Computed values

At the SCAN level, tetragonal Al4NPAs2 [No. 115] shows a computed minimum direct band gap of 1.053 eV.

At the HSE06 hybrid DFT level, tetragonal Nb4Ir4Ga2BiSb [No. 82] shows a computed minimum direct band gap of 1.036 eV and a reciprocal of the direction-averaged inverse hole effective mass of 0.458 mₑ.

At the r2SCAN meta-GGA level, rhombohedral Ga4Al3P6As [No. 160] (-1% biaxial strain in the (10-10) plane) shows a computed minimum direct band gap of 1.926 eV.

Experiment gives unstrained AgInSe2 (chalcopyrite, I-42d) a band gap of 1.2 eV (298 K). According to HLE17, tetragonal AISe [No. 84] (+1% uniaxial strain along [100], other dimensions held) has a computed minimum direct band gap of 3.075 eV.

At the HSEsol level, hexagonal La2ScAlO6 [No. 187] shows a computed minimum direct band gap of 2.891 eV.

Experimentally, CdTiO3 (R-3) has a band gap of 4.0 eV (film, 151.04 nm, UV-Vis transmission). At the mBJ level, ilmenite cadmium metatitanate shows a computed minimum direct band gap of 4.245 eV.

According to HSE06 hybrid DFT, monoclinic Ga2Hf2O7 [No. 12] has a computed minimum direct band gap of 4.556 eV and a reciprocal of the direction-averaged inverse hole effective mass of 1.713 mₑ.

At the DFT (PBEsol) level, rhombohedral Ga2Al2BAs5 [No. 160] (-3.6% uniaxial strain along [0001]) shows a computed minimum direct band gap of 0.190 eV.

At the HSE06 hybrid DFT level, rhombohedral SnGeSeTe [No. 160] (-2% biaxial strain in the (10-10) plane) shows a computed minimum direct band gap of 0.505 eV, a ΔE vs. the undeformed cell of 4.993 meV per atom and a mean biaxial stress (tension positive) of -1.387 GPa.

At the r2SCAN meta-GGA level, monoclinic W3CrO12 [No. 8] (at 10 GPa) shows a computed minimum direct band gap of 1.362 eV.

At the r2SCAN meta-GGA level, CaY2ZrO6 [R3] (+4.5% shear strain between [0001] and [11-20]) shows a computed minimum direct band gap of 5.224 eV.

According to HISS, CF4 [C2/c] has a computed minimum direct band gap of 13.37 eV.